| formula | symmetry | case | method | remark | result | experiment |
|---|---|---|---|---|---|---|
| K4PbO3(O2) | P-1, triclinic | - | r²SCAN | - | enthalpy of formation -1.25 eV per atom | - |
| ScMnFe | Cmcm, orthorhombic | - | r²SCAN | - | theoretical density 5.56 g/cc; formation energy ΔE_cp relative to the most competing phases 89 meV atom⁻¹; E_coh per atom 4.04 eV per atom; density of states at the Fermi level 0.87 per eV per atom | - |
| Mg2P2O7 | P42/ncm | - | r²SCAN+rVV10 | - | theoretical density 1.78 g/cc; formation energy ΔE_cp relative to the most competing phases 159 meV atom⁻¹; E_coh per atom 5.45 eV per atom | Mg2P2O7 (monoclinic, P21/c): density = 3.058 g/cm³ |
| MnFeAs | P-62m, hexagonal | - | r²SCAN | - | volume per atom 14.2 Å^3/atom | volume = 13.38 Å³/atom (diffraction) |
| Nb2Cu2B | C2/c, monoclinic | - | r²SCAN | - | theoretical density 8.29 g/cc; formation energy ΔE_cp relative to the most competing phases 75 meV atom⁻¹; E_coh per atom 5.66 eV per atom; density of states at the Fermi level 0.42 per eV per atom | - |
| VSi3C3H2S2 | P3m1, trigonal | - | r²SCAN | the magnetic order is undecided | magnetic moment per atom 0.07 Bohr magnetons per atom | - |
| α-CsHF2 | I4/mcm | - | r²SCAN | - | enthalpy of formation -2.41 eV per atom | formation enthalpy = -923.8 kJ/mol (single crystal, 298 K) |
| TiCrSn4(10-10) surface | P6_222, hexagonal | - | r²SCAN | - | surface energy σ 0.81 J/m² | - |
| Ba3Ca2(BO3)3Cl | C222_1, orthorhombic | - | r²SCAN | - | theoretical density 4.19 g/cc; formation energy ΔE_cp relative to the most competing phases 37 meV atom⁻¹; E_coh per atom 6.15 eV per atom | - |
| BaYAuSe3 | P2_1/m, monoclinic | - | r²SCAN+rVV10 | - | magnetic moment per atom 0.00 Bohr magnetons per atom | - |
| ScHf3N4 | Pm-3m | - | r²SCAN | - | volume per atom 11.5 Å^3/atom | - |
| LaYNiS5 | C2/m, monoclinic | treated as non-magnetic | r²SCAN+rVV10 | - | theoretical density 4.57 g/cc; E_coh per atom 5.22 eV per atom; density of states at the Fermi level 0.327 per eV per atom | - |
| LaHfNbO5 | Pca2_1, orthorhombic | - | r²SCAN | - | volume per atom 13.6 Å^3/atom | - |
| MnAuNbS4 | Imma, orthorhombic | - | r²SCAN+rVV10 | - | volume per atom 19.7 Å^3/atom | - |
| LaY2Bi2SeF | P63/mmc | - | r²SCAN | - | volume per atom 27.2 Å^3/atom | - |
| Fe2ScSbS5 | P-1, triclinic | - | r²SCAN+rVV10 | - | enthalpy of formation -0.90 eV per atom | - |